Calculated properties

Experiment gives unstrained Ni3Si (Pm-3m) a density of 7.91 g/cm³ (X-ray).
Q: What does PBEsol give for beta1-trinickel silicide ((001)-plane biaxial strain: -1%)?
A: The crystal density is 8.259 g/cm^3, the average distance from each atom to its closest neighbor is 2.423 Å, the min. Ni–1NN distance is 2.423 Å, the longest Ni bond length in the first coordination shell is 2.448 Å and the strain along the (001) plane normal is 1.030 %.

Task: estimate the PBEsol+D3(BJ) result for Sn2PbSi (Pmm2) (+0.75% biaxial strain in the (001) plane) (remark: doubtful).
Answer: N(E) within ~0.2 eV of E_F 0.137 states/eV per atom

Task: estimate the PBE+D3(BJ) result for ordered CuGa₀.₅In₀.₅Se₂ (#82) ((001)-plane biaxial strain: +2.4%) (remark: doubtful: it includes the strain energy of another functional's geometry).
Answer: E(ε) − E(0) 2.671 meV atom⁻¹

Task: estimate the PBE result for CuGaSi (P-43m).
Answer: cell volume per atom 16 Å³/atom

As measured, GeO2 (amorphous) has an optical gap of 5.6 eV (absorption edge, fused glass).
Q: What does HSE06 give for germanium dioxide (#155)?
A: The theoretical VBM–CBM gap is 5.1 eV.

Q: What does PBEsol give for Zr₃NbO₈ (#47)?
A: The E_form is -3.2 eV per atom.

Q: What does PBE give for Pb₃Ge₇ (#8)?
A: The mean distance d_avg of the 4 nearest atoms from the Pb site is 2.874 Å.

Q: What does LDA give for sodium lutetium sulfide (#166)?
A: The directional harmonic mean hole mass ⟨1/m_h*⟩⁻¹ is 0.458 m_e.

Q: What does rev-vdW-DF2 give for SnPbSTe (#160) (at 3 GPa) (remark: doubtful)?
A: The min. Pb–1NN distance is 2.949 Å.

Q: What does r2SCAN give for Al2PAs (P3m1) (+2% biaxial strain in the (0001) plane)?
A: The theoretical minimum direct energy gap is 2.366 eV.

Q: What does rev-vdW-DF2 give for BaSn2PAs (P4mm)?
A: The N(E) within ~0.2 eV of E_F is 0.506 states/eV per atom.

Task: estimate the PBEsol result for ordered In₀.₂₅Ga₀.₅Al₀.₂₅P (#38) ((100)-plane biaxial strain: -1%).
Answer: a-axis length 3.951 Å, b-axis length 7.770 Å, length of lattice vector c 11.03 Å, crystal density 3.974 g/cm^3, average distance from each atom to its closest neighbor 2.366 Å and min. Al–1NN distance 2.362 Å

Q: What does SevenNet-l3i5 (machine-learned potential) give for In₂CO (#156)?
A: The lowest zone-center optical phonon frequency (negative if imaginary) is 83.77 cm-1.

Task: estimate the PBEsol result for CuAu-ordered Al₀.₅In₀.₅As (under uniaxial strain of +1.6% in the [110] direction) (remark: without LO-TO splitting).
Answer: maximum zone-center phonon frequency (no LO-TO splitting) 341 cm-1

Task: estimate the r2SCAN result for Fe₂Ru₃Ni₃ (#47).
Answer: N(E) within ~0.2 eV of E_F 0.785 states/eV per atom, spin polarization around the Fermi energy -3.08 % and largest atomic spin magnetic moment 2.891 Bohr magnetons

When unstrained MnPS3 (monoclinic, C2/m) is measured, the band gap is 3.0 eV.
Q: What does rev-vdW-DF2 give for manganese phosphorus trisulfide (#12) ((001)-plane biaxial strain: +1.6%)?
A: The theoretical VBM–CBM gap is 1.0 eV.

Task: estimate the PBE result for Ca2ZrTiO6 (Fm-3m).
Answer: lowest zone-center optical phonon frequency (negative if imaginary) -215.6 cm-1

Q: What does MACE-MPA-0 (machine-learned potential) give for ScAlN2 (R-3m) (+0.5% biaxial strain in the (10-10) plane)?
A: The E(ε) − E(0) is 0.752 meV atom⁻¹ and the average in-plane stress (tensile positive) is 2.389 GPa.

Q: What does PBEsol give for InGaO₃ (#8)?
A: The average electron effective mass is 0.19 m_e.

Q: What does PBEsol give for VNbO₄ (#65) ((010)-plane biaxial strain: +1%)?
A: The longest V bond length in the first coordination shell is 1.981 Å and the strain along the (010) plane normal is -0.476 %.

Q: What does r²SCAN+rVV10 give for Pb₂FeN₂ (#139)?
A: The net spin moment is 0.7 μB/atom.

Q: What does r2SCAN give for Pt₃Zn₃Sn₂ (#25) (under uniaxial strain of -1% in the [100] direction)?
A: The longest Sn bond length in the first coordination shell is 3.020 Å and the ⟨ε_⊥⟩ is 0.429 %.

Experiment gives unstrained CdTe (cubic, F-43m) a band gap of 1.45 eV.
Task: estimate the TPSS result for zinc-blende cadmium telluride (#216) ((110)-plane biaxial strain: -0.5%).
Answer: theoretical minimum direct energy gap 0.812 eV

Q: What does Stillinger-Weber (force field) give for ordered Cd₀.₅Zn₀.₅Se (#156) (at 6 GPa)?
A: The lowest zone-center optical phonon frequency (negative if imaginary) is 85.25 cm-1.

Q: What does PET-MAD-S 1.6+D3(BJ) (machine-learned potential) give for CuSbF2Br2 (Pmn21)?
A: The cell volume per atom is 19 Å³/atom.

Task: estimate the PET-MAD-S 1.6 (machine-learned potential) result for BaAg₂TiSe₄ (#23) ((001)-plane biaxial strain: +2%).
Answer: E(ε) − E(0) 4.419 meV atom⁻¹ and average in-plane stress (tensile positive) 1.302 GPa

In the lab, unstrained GaN (P63mc) shows a volume of 11.52 Å³/atom (diffraction).
Q: What does PBE give for wurtzite gallium nitride (#186) ((112̄0)-plane biaxial strain: +1.5%)?
A: The cell volume per atom is 12 Å³/atom.

Task: estimate the PET-OMat-S (machine-learned potential) result for La₂MnSnO₆ (#225) (at 10 GPa).
Answer: cell volume per atom 13 Å³/atom

Q: What does PET-OMat-S (machine-learned potential) give for CoNi₃Ge₂Si₂ (#6) (under uniaxial strain of +3% in the [010] direction)?
A: The cell volume per atom is 13 Å³/atom.

Task: estimate the r2SCAN result for Ag₃Sb (#25) (strained +1.5% in shear between [001] and [010]).
Answer: average distance from each atom to its closest neighbor 2.907 Å, min. Ag–1NN distance 2.883 Å and longest Ag bond length in the first coordination shell 3.242 Å

When unstrained Lu2Si2O7 (C2/m) is measured, the optical gap is 7.15 eV (10 K, exciton peak in synchrotron VUV luminescence excitation).
Q: What does PBEsol+D3 give for thortveitite-type lutetium pyrosilicate ((010)-plane biaxial strain: -1%)?
A: The theoretical VBM–CBM gap is 4.6 eV.

Q: What does MACE-MPA-0 (machine-learned potential) give for ScCu₂InO₄ (#10)?
A: The E_form is -1.9 eV per atom.